DFT (r2SCAN) run on stannite Cu2HgSiTe4 (remark: without LO-TO splitting) finished: highest-frequency Γ mode without LO–TO splitting = 352 cm⁻¹
GFN1-xTB (tight binding) run on alpha-Ti (P63/mmc) (remark: without LO-TO splitting) finished: highest-frequency Γ mode without LO–TO splitting = 305 cm⁻¹
DFT-PBEsol run on InGaMgO4 (R3m), +1.5% biaxial strain in the (0001) plane (remark: without LO-TO splitting) finished: highest-frequency Γ mode without LO–TO splitting = 645 cm⁻¹
PET-MAD-S 1.6+D3(BJ) (machine-learned potential) run on In2Ga2Se3Te (P3m1) (remark: without LO-TO splitting) finished: highest-frequency Γ mode without LO–TO splitting = 264 cm⁻¹
SevenNet-l3i5 (machine-learned potential) run on trigonal CrN8W7 (No. 156) (remark: without LO-TO splitting) finished: highest-frequency Γ mode without LO–TO splitting = 605 cm⁻¹
rigid-ion Morse (force field) run on BaCaTi2O6 (Imm2) (remark: doubtful; without LO-TO splitting) finished: highest-frequency Γ mode without LO–TO splitting = 847 cm⁻¹
PET-MAD-S 1.6+D3(BJ) (machine-learned potential) run on AlCl3, sheet, under an in-plane biaxial strain of -2% (remark: without LO-TO splitting) finished: highest-frequency Γ mode without LO–TO splitting = 503 cm⁻¹
SevenNet-0 (machine-learned potential) run on tetragonal Pd2Pt3 (No. 139) (remark: without LO-TO splitting) finished: highest-frequency Γ mode without LO–TO splitting = 158 cm⁻¹
DFT-PBEsol run on alpha-Ge3N4, at 16 gigapascals (remark: without LO-TO splitting) finished: highest-frequency Γ mode without LO–TO splitting = 955 cm⁻¹ [experimental value: Ge3N4 (Fd-3m) at ambient pressure: highest zone-centre phonon 856 cm⁻¹ (powder, Raman spectroscopy)]
PET-OMat-S (machine-learned potential) run on TiSi (Cmmm) (remark: without LO-TO splitting) finished: highest-frequency Γ mode without LO–TO splitting = 369 cm⁻¹
MACE-MPA-0 (machine-learned potential) run on orthorhombic Li2S4SnZn (No. 31) (remark: without LO-TO splitting) finished: highest-frequency Γ mode without LO–TO splitting = 389 cm⁻¹
GFN1-xTB (tight binding) run on 2H-Ge, applied [11-20]–[0001] shear of +2.4% (remark: without LO-TO splitting) finished: highest-frequency Γ mode without LO–TO splitting = 232 cm⁻¹ [experimental value: unstrained Ge (4-layer polytype, P63/mmc): highest zone-centre phonon 299 cm⁻¹ (powder, Raman)]